Formula	Symmetry	Case	Functional	Result	expt.
ScSi<sub>2</sub>V	Pmma, No. 51	-	PBE	computed bandgap energy 0.0 eV	-
cubic AgO<sub>3</sub>Ta	-	(001) biaxial strain, ε = +3%	PBEsol	D<sub>calc</sub> 8.610 g/cm^3; mean nearest-neighbour distance 2.162 angstrom; shortest center-to-vertex distance in the O coordination polyhedron 1.955 angstrom; maximum first-shell bond length around oxygen 2.038 angstrom; strain component in the direction normal to (001) -1.211 %	unstrained AgO3Ta (perovskite type): density 9.244 g/cm³ (X-ray cell volume)
Ge2TeSe	-	sheet, -1% uniaxial strain along a shortest lattice vector	PBE	cell parameter a 4.065 angstrom; b-axis lattice constant 4.409 angstrom; mean nearest-neighbour distance 2.624 angstrom; thickness between the outermost atoms 2.822 angstrom; shortest center-to-vertex distance in the Se coordination polyhedron 2.530 angstrom; maximum first-shell bond length around selenium 2.675 angstrom	-
Ba2SnGeTe4	-	sheet	LDA	effective mass of electrons 0.31 m₀	-
ReRhPdSn	F-43m	at 15 GPa	PBEsol	V/N 15 Å3/atom	-
LuNbO<sub>4</sub>	P-4m2, No. 115	at 12 gigapascals	WC	computed bandgap energy 1.3 eV	-
SnC	Fm-3m	-	PBE	mean density of states in a window of roughly ±0.2 eV centred on E<sub>F</sub> 0.445 states/eV per atom; ⟨v<sub>F</sub>⟩ 6.600 10⁵ m/s	-
MgO<sub>3</sub>Zn<sub>2</sub>	C2/m, No. 12	-	PBE0@PBE	computed bandgap energy 4.2 eV	MgO3Zn2 (alloy, P63mc): band gap 3.99 eV (film, optical transmission)